Computed values

1. MoWS2Se2 (P3m1, No. 156), ε_biax = -0.5% in the (0001) plane: HSE06@PBE theoretical E_gap 1.17 eV [expt.: MoWS2Se2 (alloy, P63/mmc): optical gap 1.74 eV (nanostructure, UV-Vis absorbance)]
2. CuMnO2 (P-1), at 4.5 GPa: GGA-PBE average volume per atom 11.3 Å³/atom [expt.: CuMnO2 (C2/m) at ambient pressure: volume 11.38 Å³/atom (diffraction)]
3. rhombohedral perovskite AlBiO3: RPBE CBM effective mass 0.42 m0
4. rock-salt InP (Fm-3m): LDA average volume per atom 19.8 Å³/atom [expt.: InP (F-43m): volume 25.27 Å³/atom (diffraction)]
5. TlRbTe (Pnma, No. 62): GGA-PBEsol (remark: without LO-TO splitting) highest phonon wavenumber at q = 0 (without LO–TO splitting) 107 cm^-1
6. BN (P-6m2, No. 187), ε_biax = +1% in the (0001) plane: r2SCAN+rVV10 lattice strain perpendicular to the (0001) planes 0.065 %
7. Fe4Co (R-3m), -3.6% biaxial strain in the (0001) plane, other dimensions held: LDA (remark: doubtful) DOS near EF (about ±0.2 eV) 1.451 states/eV per atom
8. NbTa3Se10 (Pm, No. 6): GGA-PBEsol formation energy per atom -0.38 eV per atom